DFT results

crystal; space group; system; lab value; method; result
aluminum arsenide (AlAs); P4_2/mnm, no. 136; uniaxially strained by -3.6% along [110]; unstrained AlAs (F-43m): volume 22.67 Å³/atom (diffraction); GGA-PBEsol; mean atomic volume 23.7 A^3/atom
PbSiO4; P222_1, no. 17; -; -; HSE12; computed band-gap energy 3.54 eV